Q: What does hybrid DFT (HSE06) give for hexagonal ditantalum nitride (P-31m, #162) (+1.2% strain applied along the [1-100] axis)?
A: The electronic density of states near the Fermi level (within about 0.2 eV) is 0.264 states/eV per atom, the E<sub>strain</sub> is 2.138 meV/atom and the σ<sub>uniaxial</sub> (tensile > 0) is 4.706 GPa.

Q: What does HSE06+D3 give for SnClF<sub>3</sub> (Cmcm, #63) (at 4 gigapascals)?
A: The calculated bandgap energy is 3.81 eV.

Q: What does DFT (r2SCAN) give for Ca2LaO6Ru (P-1)?
A: The ρ is 4.963 g/cm³, the average nearest-neighbor distance is 2.075 angstrom, the length of lattice vector a is 5.626 angstrom, the lattice constant b is 5.784 angstrom, the c is 5.798 angstrom and the average distance from the Ca site to its 12 nearest neighbors is 2.919 angstrom.

Task: estimate the DFT (PBEsol) result for PdPtNi<sub>6</sub> (P-6m2, #187) (collinear AFM, moments changing sign from one (0001) plane to the next) (remark: doubtful).
Answer: electronic density of states near the Fermi level (within about 0.2 eV) 2.858 states/eV per atom

Q: What does WC give for Na<sub>2</sub>LiMnH<sub>6</sub> (P-3m1, #164)?
A: The maximum local spin moment is 1.928 μB.

Task: estimate the PBEsol+DMFT result for MgCu<sub>2</sub>O<sub>3</sub> (Cmmm, #65).
Answer: long-time d-shell moment in the paramagnet (maximum over sites) 0.734 μB and largest instantaneous d-electron local moment 0.903 μB

Task: estimate the hybrid DFT (HSE06) result for Ni<sub>3</sub>Te<sub>4</sub> (C2/m, #12) (at the lattice parameters of Sn<sub>3</sub>Te<sub>4</sub>) (remark: doubtful).
Answer: calculated bandgap energy 0.00 eV

Q: What does DFT (r2SCAN) give for IrNiSi (P4/nmm, #129) (at 6 gigapascals)?
A: The mean atomic volume is 12.0 Å^3/atom.

Q: What does hybrid DFT (HSE06) give for K<sub>2</sub>Ga<sub>3</sub> (I4/mmm, #139)?
A: The calculated minimum vertical band gap is 0.869 eV.

Task: estimate the DFT (r2SCAN) result for ordered In<sub>0.6</sub>Ga<sub>0.4</sub>P (I-4m2, #119).
Answer: enthalpy of formation -0.40 eV per atom

Q: What does CHGNet 0.3.0 (machine-learned potential) give for Pb<sub>3</sub>SnTe<sub>4</sub> (C2/m, #12) ((001) biaxial strain, ε = +0.5%)?
A: The mean atomic volume is 34.9 Å^3/atom.

Task: estimate the rVV10 result for C<sub>6</sub>H<sub>6</sub>S<sub>4</sub> (P2<sub>1</sub>, #4).
Answer: calculated bandgap energy 1.13 eV

Q: What does hybrid DFT (HSE06) give for MnCo<sub>4</sub>In<sub>3</sub> (R-3m, #166) (+1.5% (0001) biaxial strain, out-of-plane dimension fixed)?
A: The net magnetization is 1.28 μB/atom.

Task: estimate the AM05 result for Ag<sub>9</sub>Cu (P4/m, #83) (remark: doubtful: it includes the strain energy of another functional's geometry).
Answer: enthalpy of formation 0.04 eV per atom

Task: estimate the HSEsol result for CsNa<sub>2</sub>As (R-3m, #166).
Answer: mean atomic volume 33.1 Å^3/atom

Task: estimate the hybrid DFT (HSE06) result for alpha-Sr<sub>2</sub>VO<sub>4</sub> ((001) biaxial strain, ε = -0.75%).
Answer: maximum local spin moment 1.035 μB

Q: What does hybrid DFT (HSE06) give for LaZrNbO<sub>6</sub> (P-31c, #163) (at the lattice parameters of LaTiNbO<sub>6</sub>)?
A: The average nearest-neighbor distance is 2.014 angstrom and the average distance from the Zr site to its 6 nearest neighbors is 2.046 angstrom.

Q: What does DFT (PBEsol) give for PbFCl-type BaFI?
A: The static dielectric constant ε<sub>0</sub> is 9.8.
When it is measured, the static permittivity is 8.8.

Task: estimate the DFT (r2SCAN) result for ordered TiTa<sub>0.5</sub>Nb<sub>0.5</sub>Co<sub>2</sub>Al<sub>2</sub> (Cm, #8) ((001) biaxial strain, ε = -1.5%).
Answer: longest Ta–neighbour distance in the first coordination sphere 2.945 angstrom and ε<sub>zz</sub> (z normal to the (001) plane) 1.624 %

Task: estimate the PET-OMat-S (machine-learned potential) result for Hf3NbZn8 (P3m1).
Answer: enthalpy of formation -0.20 eV per atom

Task: estimate the CAM-B3LYP result for Ga<sub>2</sub>ScAlO<sub>6</sub> (C2/m, #12) (at the lattice parameters of Lu<sub>2</sub>ScAlO<sub>6</sub>).
Answer: calculated bandgap energy 5.65 eV

Task: estimate the HSE06+D3 result for Hf<sub>3</sub>PtS<sub>2</sub>Se<sub>6</sub> (P2/m, #10) (+1% [010] uniaxial strain, lateral dimensions fixed).
Answer: calculated bandgap energy 0.90 eV

Task: estimate the OFR2 result for YCuO<sub>3</sub> (R-3c, #167).
Answer: electronic density of states near the Fermi level (within about 0.2 eV) 0.240 states/eV per atom

Q: What does DFT (PBEsol) give for CoNi<sub>3</sub>SiGe (P3m1, #156)?
A: The length of lattice vector a is 3.901 angstrom, the c is 4.974 angstrom, the ρ is 8.505 g/cm³ and the average nearest-neighbor distance is 2.320 angstrom.